Computed values

Crystal & Space group & Theory & Remark & Result & expt. \\
\hline
Na$_3$TcO$_2$N$_2$ & Fmm2 & an optimally tuned hybrid (PBE-based) & - & tuned short-range Hartree–Fock exchange fraction 25.1 %; spatial spread of the Wannier orbital on which the hybrid functional is tuned 3.67 Å² & - \\
shandite-type Pd$_3$Tl$_2$S$_2$ & - & PBEsol, at 300 K with vibrations & - & atomic volume at 300 K with phonon contributions (PBEsol) 19.75 A^3/atom & - \\
Ca$_2$P$_2$Se$_6$ & P2$_1$/c & r2SCAN+rVV10 with independent particles and HSE06's gap, where absorption reaches 1 per μm & by direct transitions alone, 0.16 eV above the indirect gap & photon energy at which the absorption coefficient reaches 1 μm⁻¹ 3.30 eV & - \\
Na2ThP2 & P-3m1 & r2SCAN meta-GGA & - & mean atomic volume 25 A^3/atom & - \\
YZr$_2$ & P6/mmm & a learned potential, which relaxed it where DFT didn't & - & MLFF-relaxed volume 25.23 A^3/atom; ΔE$_f$ (MLIP-only relaxation) 0.073 eV/atom; energy above hull after MLIP-only relaxation 73 meV atom⁻¹ & - \\
CsAuBrCl$_2$ & I4/mmm & an independent-particle absorption spectrum (r2SCAN+rVV10, shifted to HSE06's gap) & - & photovoltaic efficiency limit for an absorber thickness of 50 nm 27.4 %; optical anisotropy Δn (589 nm) 0.203; real refractive index (589 nm) 1.76; calculated optical absorption edge minus bandgap 0.05 eV & - \\
LaAg$_2$Si$_2$ & I4/mmm & r2SCAN meta-GGA & - & Allen-Dynes logarithmic average frequency ω$_{ln}$ calculated with the r2SCAN functional 17.8 meV; λ⟨ω²⟩ (r2SCAN) 133 meV² & - \\
LaYSi2H2 & Amm2 & r2SCAN meta-GGA & - & total magnetic moment per atom 0.0 μ_B/atom & - \\
NaTl2BiCl6 & Fm-3m & r2SCAN+rVV10 & - & enthalpy of formation -1.4 eV/atom & - \\
ordered NaBr$_{0.5}$Cl$_{2.5}$ & C2/m & r2SCAN+rVV10 & - & total magnetic moment per atom 0.0 μ_B/atom & - \\
SbBO$_3$ & Cc & r2SCAN meta-GGA & - & total magnetic moment per atom 0.0 μ_B/atom & - \\
TiS & P6$_3$/mmc & r2SCAN meta-GGA & - & total magnetic moment per atom 0.0 μ_B/atom & - \\
Ac$_4$Pb$_3$ & I-43d & PBEsol, quasi-harmonic to first order & - & PBEsol coefficient of linear thermal expansion (CLTE) at 300 K, averaged over the three axes 11.9 ppm/K; average α$_L$ (PBEsol, 300–1000 K) 11.7 ppm/K; thermodynamic Gruneisen parameter γ$_{th}$ from PBEsol at T = 300 K 1.34; PBEsol thermal pressure coefficient at 300 K 1.49 MPa/K & - \\
Na$_5$F$_7$ & R-3m & DFT-LDA & - & mean atomic volume 12 A^3/atom & - \\
Mg(SCN)2 & C2/m & HSE06 hybrid DFT & - & calculated E$_g$^dir 5.59 eV & - \\
ZnTe & P6$_4$22 & r2SCAN+rVV10 & - & electron density-of-states effective mass 0.26 m_e; electron effective mass in the lightest direction 0.12 m_e; effective electron mass m$_n$* in the direction of largest mass 0.26 m_e; energy separation to the next conduction band at the CBM 1.83 eV; m*$_{DOS}$,h 1.38 m_e; minimum eigenvalue of the hole effective-mass tensor 0.12 m_e & ZnTe (F-43m): electron mass 0.13 m_e; ZnTe (zincblende, F-43m): hole mass 0.65 m_e \\
RuOsSi$_2$ & P2$_1$ & r2SCAN, of the electrons alone, at long wavelengths & - & refr. index 5.130; Δn 0.177 & - \\
3R-LaCuO$_2$ & - & HSE06 hybrid DFT & - & mean atomic volume 18 A^3/atom & volume 18.10 Å³/atom (diffraction) \\
Sr2Pb2TeBr6 & Imm2 & HSE06+D3 & - & total magnetic moment per atom 0.0 μ_B/atom & - \\
MgNiF6 & R-3 & r2SCAN meta-GGA & - & theoretical density 3.73 g/cm3; E$_{hull}$ (compound itself excluded from the hull) -83 meV atom⁻¹; cohesion energy 3.96 eV/atom & - \\
K5InB6O12 & C2 & HSE06 hybrid DFT & - & calculated E$_g$ 4.2 eV & - \\
alpha-Zr$_2$N$_2$S & - & HSE06 hybrid DFT & - & total magnetic moment per atom 0.0 μ_B/atom & - \\
filled skutterudite LaOs$_4$P$_{12}$ & - & a learned potential, quasi-harmonic to first order, on a structure that the potential relaxed and DFT didn't & - & coefficient of linear thermal expansion parallel to c at 300 K (machine learning force field) 5.6 ppm/K & - \\
CdInAlTe4 & I-4 & r2SCAN+rVV10 & - & average electron effective mass 0.51 m_e & - \\